ordered MoS₀.₅SeTe₀.₅ (P3m1) by LDA (VWN) → density of states within about 0.2 eV of the Fermi energy 0.417 states/eV per atom
Pt₂Ti₂GeC (R3m) by DFT (LDA) (remark: without LO-TO splitting) → maximum zone-center phonon frequency (no LO-TO splitting) 356 cm-1
AuScO₂ (R-3m) by DFT-PBEsol (remark: doubtful: two programs disagree under PBEsol) → CBM effective mass 0.62 m_0
Zn₃SeTe₂ (P-4m2) by DFT-r2SCAN → average volume per atom 26.6 Å³ per atom
ordered In₀.₄Ga₀.₆Sb₀.₂As₀.₈ (R3m) by revTPSS → computed bandgap energy 0.00 eV
gamma-CuTi, (100) plane strained biaxially by -1.2% by PET-OMAD-S (machine-learned potential) (remark: without LO-TO splitting) → maximum zone-center phonon frequency (no LO-TO splitting) 308 cm-1
Cu₃AsSe₃S (R3m) by PET-OMat-S (machine-learned potential) → average volume per atom 21.2 Å³ per atom
chalcopyrite beryllium silicon nitride, under an applied pressure of 7.5 GPa by DFT-r2SCAN (remark: without LO-TO splitting) → maximum zone-center phonon frequency (no LO-TO splitting) 930 cm-1
A15 Ta3Au (Pm-3n) by EAM (force field) → average volume per atom 18.9 Å³ per atom [experiment: volume 17.78 Å³/atom (diffraction)]
AgCu₃Ta₆ (Amm2) by DFT-HSE06 → formation energy per atom 0.08 eV atom⁻¹
GaInAl₂NSb₃ (Amm2) by PET-MAD-S 1.6 (machine-learned potential) → average volume per atom 27.5 Å³ per atom
SnAuSr (P6₃/mmc), in the unit cell of BaAuSn by DFT-r2SCAN (remark: doubtful) → phonon-limited basal-plane resistivity at 300 K 75.32 uOhm cm, phonon-limited electrical resistivity ρc at 300 K 533.2 uOhm cm, total EPC strength λ 1.263
RbCsAg3AuAs2 (Cm) by DFT-r2SCAN → hole effective mass mh* harmonically averaged over directions 0.367 m_0
GaIrSr₂ (R3m) by SevenNet-l3i5 (machine-learned potential) → formation energy per atom -0.55 eV atom⁻¹
Ta3Nb2Rh (P4/mmm) by DFT-PBEsol → ρ0λ within the basal plane 7.236 10⁻¹⁶ Ω m², product of resistivity and electron mean free path along the c direction 14.38 10⁻¹⁶ Ω m², Voigt-Reuss-Hill Poisson ratio ν_VRH 0.378, longitudinal sound speed in the polycrystalline material 4.633 km s⁻¹, polycrystalline shear wave velocity 2.053 km s⁻¹, Debye temperature ΘD from the average sound velocity 268.8 K
BBr3 (P63/m), at 4 GPa by PBEsol+D3 → average volume per atom 22.9 Å³ per atom [experiment: BBr3 (P63/m) at ambient pressure: volume 30.65 Å³/atom (diffraction)]
Sc2SiTe (R-3m) by rev-vdW-DF2 → density of states within about 0.4 eV of the Fermi energy 0.258 states/eV per atom
AgGaS2 (R-3m) by DFT-PBEsol → energy difference ΔE with respect to the P3m1 phase 14.84 meV/atom
ordered Cd₀.₅Zn₀.₅S (I-42d) by DFT-r2SCAN (remark: without LO-TO splitting) → maximum zone-center phonon frequency (no LO-TO splitting) 316 cm-1
PbZn3S4 (P-43m) by DFT-PBEsol → computed Eg^dir 1.761 eV
SnMgSe₃ (R-3) by DFT-PBEsol → computed bandgap energy 0.15 eV
ZnCd₂PbSe₄ (Pm), (001) plane strained biaxially by -2.4% by DFT-PBEsol → strain-induced change in total energy 5.783 meV/atom, average in-plane stress (tensile positive) -1.466 GPa
TiSi₃C₄ (P-4m2) by PBEsol+DMFT → largest local d moment surviving at long times in the paramagnet 0.037 μB, largest instantaneous d-shell magnetic moment 1.440 μB
ZnCd3S3Se (P3m1), at 1 GPa by CHGNet 0.3.0 (machine-learned potential) → average volume per atom 25.0 Å³ per atom